* rhombohedral Be2Zn3Se5 (space group No. 160): r²SCAN lowest optical phonon at the zone centre (negative if imaginary) 42.59 cm⁻¹, mean lattice thermal conductivity at 300 K 14.51 W/(m K), lattice thermal conductivity across the c axis at 300 K 16.37 W/(m K), mean lattice thermal conductivity at 300 K with a single isotope of each element 15.35 W/(m K)
* orthorhombic K2TeS2 (space group No. 36): HSE lowest optical phonon at the zone centre (negative if imaginary) 53.08 cm⁻¹
* orthorhombic WPt (space group No. 51): r²SCAN lowest optical phonon at the zone centre (negative if imaginary) 88.39 cm⁻¹
* tetragonal Sc3AuGa2 (space group No. 123): GGA-PBEsol lowest optical phonon at the zone centre (negative if imaginary) 70.99 cm⁻¹
* Cl (space group Cmce), at 4 GPa: r2SCAN+D3(BJ) lowest optical phonon at the zone centre (negative if imaginary) 66.91 cm⁻¹
* orthorhombic Cs2HgClBr3 (space group No. 71): LDA lowest optical phonon at the zone centre (negative if imaginary) 32.82 cm⁻¹
* trigonal Zr3Pt2 (space group No. 164): r²SCAN lowest optical phonon at the zone centre (negative if imaginary) 68.80 cm⁻¹
* tetragonal LuMgNO (space group No. 123), with the lattice vectors of LuFeNO: HSE lowest optical phonon at the zone centre (negative if imaginary) -108.2 cm⁻¹
* tetragonal B5N4As (space group No. 82): GGA-PBEsol lowest optical phonon at the zone centre (negative if imaginary) 374.3 cm⁻¹, mean electronic relative permittivity 6.080, mean lattice thermal conductivity at 300 K 102.9 W/(m K), lattice thermal conductivity across the c axis at 300 K 101.6 W/(m K), lattice thermal conductivity along the c axis at 300 K 105.5 W/(m K), mean lattice thermal conductivity at 300 K with a single isotope of each element 111.4 W/(m K)
* hexagonal Lu2CS (space group No. 194): GGA-PBEsol lowest optical phonon at the zone centre (negative if imaginary) 52.66 cm⁻¹
* tetragonal CsRbBr2F2 (space group No. 107), pressurized to 1 GPa: r²SCAN lowest optical phonon at the zone centre (negative if imaginary) 34.00 cm⁻¹, mean electronic relative permittivity 2.787, long-wavelength refractive index (mean over directions) 1.669, birefringence (extraordinary less ordinary index) 0.403
* gamma-Ge3N4 (space group Fd-3m), +1.5% uniaxial strain along [111]: r²SCAN lowest optical phonon at the zone centre (negative if imaginary) 150.3 cm⁻¹, mean electronic relative permittivity 6.406, long-wavelength refractive index (mean over directions) 2.531, birefringence (extraordinary less ordinary index) 0.032; vs lab value: unstrained Ge3N4 (Fd-3m): refractive index = 2.4 (Brillouin scattering combined with laser ultrasonics)
* rhombohedral Pb4HgSe3Te2 (space group No. 160): GFN1-xTB (tight binding) lowest optical phonon at the zone centre (negative if imaginary) 42.56 cm⁻¹
* TlSe-type InGaTe2 (space group No. 140), pressurized to 4 GPa: LDA lowest optical phonon at the zone centre (negative if imaginary) 35.01 cm⁻¹
* orthorhombic H5NBr2 (space group No. 44), with the lattice vectors of H5NCl2: PBEsol+D3(BJ) lowest optical phonon at the zone centre (negative if imaginary) 66.56 cm⁻¹
* rhombohedral HgRhF6 (space group No. 148): r²SCAN lowest optical phonon at the zone centre (negative if imaginary) 96.11 cm⁻¹
* rhombohedral Ga5N3P2 (space group No. 160): r²SCAN lowest optical phonon at the zone centre (negative if imaginary) 66.23 cm⁻¹
* tetragonal Cu2CaGeTe4 (space group No. 121), ε_biax = -1.6% in the (100) plane: HSE lowest optical phonon at the zone centre (negative if imaginary) 25.63 cm⁻¹
* trigonal MgPt3Ag2 (space group No. 164): HSE lowest optical phonon at the zone centre (negative if imaginary) 64.33 cm⁻¹
* ScAs3Te6 (space group R3m): HSE06+D3(BJ) lowest optical phonon at the zone centre (negative if imaginary) 17.54 cm⁻¹
* CaRhNiGe2 (space group I-4m2), on the lattice of CaRhNiSi2: SevenNet-l3i5 (machine-learned potential) lowest optical phonon at the zone centre (negative if imaginary) 101.4 cm⁻¹
* trigonal Cd5ZnSe4Te2 (space group No. 156): PET-OMat-S (machine-learned potential) lowest optical phonon at the zone centre (negative if imaginary) 20.82 cm⁻¹, mean lattice thermal conductivity at 300 K 1.913 W/(m K), lattice thermal conductivity across the c axis at 300 K 1.880 W/(m K), lattice thermal conductivity along the c axis at 300 K 1.978 W/(m K), mean lattice thermal conductivity at 300 K with a single isotope of each element 1.930 W/(m K)
* trigonal Cd2HgZnSe4 (space group No. 156): r²SCAN lowest optical phonon at the zone centre (negative if imaginary) 20.91 cm⁻¹, mean lattice thermal conductivity at 300 K 1.479 W/(m K), lattice thermal conductivity across the c axis at 300 K 1.728 W/(m K), lattice thermal conductivity along the c axis at 300 K 0.983 W/(m K), mean lattice thermal conductivity at 300 K with a single isotope of each element 1.493 W/(m K)
* tetragonal InGa2P2As (space group No. 119): GGA-PBEsol lowest optical phonon at the zone centre (negative if imaginary) 69.49 cm⁻¹
* tetragonal CoAlGe (space group No. 129), ε_biax = -1% in the (110) plane: GGA-PBEsol lowest optical phonon at the zone centre (negative if imaginary) 141.3 cm⁻¹
* trigonal Lu3C2 (space group No. 164): r²SCAN (remark: doubtful) lowest optical phonon at the zone centre (negative if imaginary) 68.72 cm⁻¹
* BI3 (space group P63/m), at 4 GPa: HSE06+D3 lowest optical phonon at the zone centre (negative if imaginary) 42.74 cm⁻¹
* cubic tungsten (W) (space group No. 223), ε_biax = +1.2% in the (110) plane: MACE-MPA-0 (machine-learned potential) lowest optical phonon at the zone centre (negative if imaginary) 67.12 cm⁻¹
* trigonal In4P2NSb (space group No. 156): PET-OMat-S (machine-learned potential) lowest optical phonon at the zone centre (negative if imaginary) 28.60 cm⁻¹
* rhombohedral AlGaSSe2 (space group No. 160): PET-OMat-S+D3(BJ) (machine-learned potential) lowest optical phonon at the zone centre (negative if imaginary) 42.47 cm⁻¹
* TiNbMoP3 (space group R3): GGA-PBEsol lowest optical phonon at the zone centre (negative if imaginary) 201.0 cm⁻¹
* rhombohedral Sr2PtAu3 (space group No. 166): GGA-PBEsol lowest optical phonon at the zone centre (negative if imaginary) 65.33 cm⁻¹